Computed values

Formula & Space group & System & measured & Theory & Remark & Result \\
\hline
Ag₂PdSn & Pm & - & - & LAK & - & electronic density of states near the Fermi level (within about 0.2 eV) 0.344 states/eV per atom \\
Nb₄SSe₇ & P3m1 & (0001) biaxial strain, ε = -3% & - & GFN1-xTB (tight binding) & - & average volume per atom 16.5 Å³/atom \\
BeZnSeTe & P3m1 & (0001) biaxial strain, ε = -1.5% & - & PBE & - & unit-cell edge length a 3.962 Å; cell length c 6.656 Å; ρ_calc 5.156 g cm⁻³; mean nearest-neighbour (NN) spacing 2.346 Å; minimum first-shell distance around Be 2.240 Å; largest Be–ligand distance in the first coordination shell 2.441 Å \\
Pb4SnSe5 & I4/mmm & +1.5% biaxial strain in the (001) plane & - & PET-OMat-S (machine-learned potential) & - & strain-induced change in total energy 4.549 meV per atom; mean biaxial stress (tension positive) 1.589 GPa \\
Fe₂Ni & I4/mmm & - & - & PBEsol & - & unit-cell edge length a 2.442 Å; cell length c 10.94 Å; ρ_calc 8.673 g cm⁻³; mean nearest-neighbour (NN) spacing 2.442 Å \\
Ge₂SiN₄ & P2₁/m & (001) biaxial strain, ε = +2.4% & - & LDA & doubtful & strain-induced change in total energy 15.57 meV per atom \\
In₄S₃Te₃ & C2/m & - & - & PBE+D3(BJ) & - & enthalpy of formation -0.37 eV/atom \\
B₂NAs & P-4m2 & - & - & r2SCAN & - & Debye temperature from elastic wave velocities 950.9 K \\
Pb₂SeTe & R-3m & - & - & PBE & - & ρ_calc 7.898 g cm⁻³; mean nearest-neighbour (NN) spacing 3.163 Å; unit-cell edge length a 4.519 Å; cell length c 22.15 Å; average Pb-site bond length (6 nearest neighbors) 3.197 Å \\
InBAs₂ & R3m & - & - & PET-OMat-S (machine-learned potential) & - & enthalpy of formation 0.26 eV/atom \\
In₅AlSb₆ & Cm & - & - & PBEsol & - & computed energy gap 0.00 eV \\
Ag₂TaNbO₆ & P4/m & - & - & revPBE & - & electron effective mass m* 0.42 m0 \\
Ga₃NAsSb & P3m1 & - & - & PBEsol & - & average volume per atom 20.5 Å³/atom \\
NiAg₃ & P4/mmm & -1.5% uniaxial strain parallel to [110] & - & PBEsol & - & unit-cell edge length a 2.798 Å; cell length c 7.649 Å; ρ_calc 10.60 g cm⁻³; mean nearest-neighbour (NN) spacing 2.666 Å; minimum first-shell distance around Ni 2.623 Å; largest Ni–ligand distance in the first coordination shell 2.798 Å \\
CuGaCr₂Se₆ & R3 & - & - & SevenNet-0 (machine-learned potential) & doubtful: it relaxed to a cell whose proportions differ from the given one's by over 8% & Hill shear modulus 6.85 GPa; E_Hill 18.30 GPa; elastic tensor component C11 72.87 GPa; elastic tensor component C12 36.26 GPa; elastic tensor component C13 6.85 GPa; elastic tensor component C33 8.90 GPa \\
Hf4Ta2CN5 & P-3m1 & - & - & PET-OMAD-S (machine-learned potential) & without LO-TO splitting & highest Γ-point phonon frequency 682 cm-1 \\
elpasolite Cs₂NaBiF₆ & - & - & - & LDA & - & isotropic Poisson ratio (VRH) 0.292; isotropic aggregate V_P 3.701 km/s; v_t (polycrystal) 2.005 km/s; Debye temperature from elastic wave velocities 255.3 K \\
CdCoSeTe & Cm & - & - & PET-OMat-S (machine-learned potential) & - & B_0 37 GPa \\
Si₄C₃Ge & Pm & (001) biaxial strain, ε = -1% & - & PET-MAD-S 1.6 (machine-learned potential) & - & strain-induced change in total energy 2.879 meV per atom; mean biaxial stress (tension positive) -3.817 GPa \\
scandium orthoaluminate (ScAlO₃) & Imma & - & ScAlO3 (Pnma): bulk modulus 218 GPa (isothermal equation of state from diffraction to 5.2 GPa) & rigid-ion Morse (force field) & - & B_0 213 GPa \\
SbB2As3 & P-3m1 & - & - & PBE+D3(BJ) & - & enthalpy of formation 0.23 eV/atom \\
MgSn₂Cd₂S₅ & Imm2 & (010) biaxial strain, ε = +1.6% & - & PBEsol & - & unit-cell edge length a 3.935 Å; lattice constant b 5.484 Å; cell length c 19.81 Å; ρ_calc 5.025 g cm⁻³; mean nearest-neighbour (NN) spacing 2.717 Å; minimum first-shell distance around S 2.616 Å \\
VPtS₄ & P2/m & - & - & PBE+D3(BJ) & - & net spin moment 0.18 μ_B/atom \\
Ge₃Si₃N₈ & Cc & - & - & PBEsol+D3(BJ) & - & computed minimum direct band gap 3.365 eV \\
ZrSeTe & P-6m2 & +2% uniaxial strain along [11-20] & - & PBE+D3(BJ) & - & average transverse strain -0.803 % \\
Gd₂Ru₇Tl₂In₁₄ & Cmmm & - & - & PBE+U & - & unit-cell edge length a 12.41 Å; lattice constant b 20.07 Å; cell length c 4.448 Å \\
SiGe₅N₈ & I-4 & (001) biaxial strain, ε = +2% & - & PBE & - & strain-induced change in total energy 7.387 meV per atom; mean biaxial stress (tension positive) 5.397 GPa \\
In2Ga2Se3Te & P3m1 & -3% biaxial strain in the (0001) plane & - & PBE+D3(BJ) & - & ε_⊥ (normal to the (0001) plane) 2.053 % \\
BaYbPCl & R3m & - & - & MACE-MPA-0+D3(BJ) (machine-learned potential) & - & lowest q = 0 optical phonon frequency ν_opt (minus sign if imaginary) 75.90 cm-1 \\
VCoSi & Pnma & - & volume 12.23 Å³/atom (293 K, diffraction) & PBE & - & average volume per atom 12.1 Å³/atom \\
Li₃TlTe₃ & Pm-3m & - & - & r2SCAN & doubtful: it includes the strain energy of another functional's geometry & enthalpy of formation -0.61 eV/atom \\
Cr2SbTe & P-6m2 & +2.4% biaxial strain in the (0001) plane & - & PBEsol & - & computed energy gap 0.00 eV \\